Computed values

[HSE06] Rb3Na2ScF9 (No. 164): calculated band gap = 0.26 eV
[GW (G0W0@r2SCAN)] CuGaSeS (No. 24): calculated band gap = 1.75 eV [lab value: CuGaSeS (I-42d): optical gap = 1.92 eV (temperature not clearly stated, probably 77 K, absorption)]
[HSE06] Ca3Ce2UN6 (C2/m): calculated band gap = 0.70 eV
[GW (G0W0@HSE06)] CuInSeS (I212121): calculated band gap = 1.25 eV [lab value: CuInSeS (I-42d): band gap = 1.25 eV (powder, diffuse reflectance)]
[HSE06] Cr2ZrTaO8 (No. 65): calculated band gap = 0.28 eV
[GW (G0W0@r2SCAN)] AgC12N2H8Cl (C2): calculated band gap = 3.76 eV
[G0W0@PBE] chalcostibite copper antimony disulphide (No. 62), lattice parameters and atomic positions from r2SCAN+rVV10: calculated band gap = 1.59 eV [lab value: optical gap = 1.4 eV (taken as an indirect edge, at an unstated temperature, by diffuse reflectance, on a powder)]
[evGW0] Ba2V2Te2O11 (No. 11), r2SCAN-optimized structure: calculated band gap = 5.71 eV
[GW (G0W0@r2SCAN)] Cu2MgSiSe4 (No. 121): calculated band gap = 2.14 eV
[GW (G0W0@r2SCAN)] Mg2NbNi3Sb3 (No. 9): calculated band gap = 0.62 eV
[GW (G0W0@r2SCAN)] CeHf3O8 (No. 2): calculated band gap = 4.11 eV
[G0W0@PBE] K2CuNbS4 (Fddd), on the r2SCAN+rVV10 structure: calculated band gap = 3.48 eV
[HSE06] K3AgZn2F9 (P-3m1): calculated band gap = 1.23 eV
[GW (G0W0@r2SCAN)] PtGeSe (No. 29): calculated band gap = 0.80 eV
[GW (G0W0@r2SCAN)] Ca2HfTiO6 (No. 14): calculated band gap = 4.98 eV
[r2SCAN+rVV10] Cs2US2Cl2 (No. 139): calculated band gap = 0.90 eV
[r2SCAN+rVV10] BaUS3 (Pnma): calculated band gap = 0.28 eV
[GW (G0W0@r2SCAN)] UB2O6 (uranyl metaborate) (No. 15): calculated band gap = 5.47 eV
[G0W0@PBE] bowieite (dirhodium trisulfide), r2SCAN-optimized structure: calculated band gap = 0.64 eV [lab value: band gap = 0.8 eV (300 K, thermal activation)]
[revTPSS] kyawthuite (bismuth antimonate): calculated band gap = 2.94 eV
[HSE06] Ba3YIr2O9 (No. 164): calculated band gap = 0.41 eV
[HSE06] RbLi4Ag3F12 (No. 204): calculated band gap = 0.12 eV
[HSE06] AgPu2S4 (No. 227): calculated band gap = 0.34 eV
[GW (G0W0@r2SCAN)] AgCd2InS4 (I-42m): calculated band gap = 2.04 eV
[GW (G0W0@HSE06)] AuAsO3 (No. 12): calculated band gap = 1.26 eV
[HSE06] NaV2Br8 (No. 12): calculated band gap = 0.25 eV
[HSE06] RbLiPa2Te5 (No. 140): calculated band gap = 0.20 eV
[HSE06] NaPdTeO6 (P-31c): calculated band gap = 0.38 eV
[GW (G0W0@r2SCAN)] CeHf7O16 (No. 2): calculated band gap = 4.17 eV
[GW (G0W0@r2SCAN)] Cu3TaTe4 (copper tantalum telluride) (No. 215): calculated band gap = 1.88 eV
[GW (G0W0@r2SCAN)] Cu2SiSe2S (Cmc21): calculated band gap = 1.88 eV
[G0W0@HSE06] PbCuAsS3 (No. 31), r2SCAN-optimized structure: calculated band gap = 1.98 eV [lab value: band gap = 1.31 eV (orthorhombic)]